Calculated properties

[DFT-PBEsol] MnP-type iron arsenide (Pnma, No. 62): heat of formation = -0.2 eV per atom [experimental value: formation enthalpy = -43.51 kJ/mol (westerveldite, 298.15 K)]
[PET-OMat-S (machine-learned potential)] Fe3Co3Ni2 (Pmmm, No. 47): V/N = 11 Å^3/atom
[HSE06@PBE] boron nitride (P-6m2, No. 187), ε_biax = +3% in the (0001) plane: calculated minimum vertical band gap = 5.582 eV [experimental value: BN (hexagonal (h-BN), P63/mmc): smallest direct gap = 6.4 eV (film, 300 K, photocurrent spectroscopy)]
[GW (G0W0 from LDA)] ordered BaSe0.5S0.5 (P4/mmm, No. 123), biaxially strained by +3.6% in the (001) plane, cell otherwise fixed: calculated band gap = 3.2 eV
[rev-vdW-DF2] SnMgO2 (P4/nmm, No. 129): mh* (harmonic average over directions) = 0.724 m₀
[DFT (LDA)] HfZr2C3 (P-3m1, No. 164): DOS within ~0.2 eV of EF = 0.150 states/eV per atom
[DFT-PBEsol] Co2AgPd (P2/m), spins ferromagnetic: heat of formation = 0.3 eV per atom
[optB86b-vdW] tantalum nitride (P-62m, No. 189): total density of states (TDOS) at EF = 0.093 states/eV per atom
[rev-vdW-DF2] Sc3B5N8 (Pmm2): calculated band gap = 0.3 eV
[PBE+D3(BJ)] NbBiCl (R3m, No. 160): heat of formation = -0.5 eV per atom
[PET-OMat-S (machine-learned potential)] HgZnSeTe (P3m1, No. 156), ε_biax = +3% in the (11-20) plane: V/N = 31 Å^3/atom
[PET-MAD-S 1.6+D3(BJ) (machine-learned potential)] ordered Ga1.5Al0.5O3 (Cm, No. 8), under uniaxial strain of +2% in the [010] direction: strain energy = 3.543 meV/atom, uniaxial stress (tension positive) = 5.584 GPa